Simulation summary

* hexagonal TaSi<sub>2</sub>, +0.75% (0001) biaxial strain: PBEsol volume 14.5 Å³/atom; vs expt.: unstrained TaSi2 (P6422): volume 14.47 Å³/atom (diffraction)
* C5H5ClISb (P21/m): rVV10 volume 16.9 Å³/atom
* BaAl2Ti2O8 (P-3): r2SCAN volume 16.4 Å³/atom
* AgCr<sub>3</sub>Se<sub>8</sub> (No. 12), AFM, alternating (010) planes: PBEsol volume 22.4 Å³/atom
* VTiHf<sub>2</sub>O<sub>8</sub> (No. 25): PBEsol volume 12.3 Å³/atom
* baddeleyite-type HfO<sub>2</sub>, -2.25% (001) biaxial strain: PET-OMAD-S (machine-learned potential) volume 11.1 Å³/atom; vs expt.: unstrained HfO2 (P21/c): volume 11.53 Å³/atom (diffraction)
* PbSnIn<sub>2</sub>Au<sub>8</sub>Sb<sub>4</sub> (No. 65): HSE06 volume 23.4 Å³/atom
* NaAs<sub>3</sub>O<sub>4</sub>I<sub>2</sub> (No. 38): PBEsol volume 17.4 Å³/atom
* beta-SnS (Cmcm), +1% biaxial strain in the (001) plane: PBEsol volume 23.4 Å³/atom; vs expt.: unstrained SnS (Pnma): volume 24.31 Å³/atom (diffraction)
* Al<sub>3</sub>ReZr<sub>3</sub>Si<sub>2</sub> (No. 189), +2% axial strain in the [0001] direction: r2SCAN volume 17.4 Å³/atom
* Zn<sub>4</sub>O<sub>3</sub>S (No. 121), -1.6% axial strain in the [110] direction: PBEsol volume 13.3 Å³/atom
* SiO2 (P-3m1): r2SCAN+D3(BJ) volume 9.3 Å³/atom; vs expt.: SiO2 (P3221): volume 12.56 Å³/atom (diffraction)
* Al<sub>2</sub>CuNiRu<sub>2</sub> (No. 99), +0.5% axial strain in the [100] direction: MACE-MPA-0 (machine-learned potential) volume 12.9 Å³/atom
* GaSb<sub>3</sub>S<sub>3</sub>Te<sub>3</sub> (No. 6), -1% axial strain in the [010] direction: PET-OMat-S+D3(BJ) (machine-learned potential) volume 26.4 Å³/atom
* Ti3Au2In (P4/mmm), at 16 GPa: PET-OMat-S (machine-learned potential) volume 16.0 Å³/atom
* ReUB<sub>4</sub> (No. 65): SevenNet-l3i5 (machine-learned potential) volume 10.3 Å³/atom
* Ti4C3Pb (R-3m): GFN1-xTB (tight binding) volume 12.2 Å³/atom
* Sc4BiSe3 (I4/mmm): SevenNet-0 (machine-learned potential) volume 22.8 Å³/atom
* C<sub>6</sub>H<sub>9</sub>BrN<sub>2</sub>Se<sub>2</sub> (No. 15): rVV10 volume 12.0 Å³/atom
* WMo6 (C2/m): PET-OMat-S (machine-learned potential) volume 15.8 Å³/atom
* Ba4Li8SnBiAs6 (I-42m): r2SCAN volume 23.0 Å³/atom
* Co6Mn5Fe (C2/m): MEAM (force field) volume 11.5 Å³/atom
* Sc<sub>2</sub>Y<sub>2</sub>O (No. 123), P = 2 GPa: MACE-MPA-0 (machine-learned potential) volume 21.4 Å³/atom
* BaBi2HfO6 (R3): SCAN volume 16.1 Å³/atom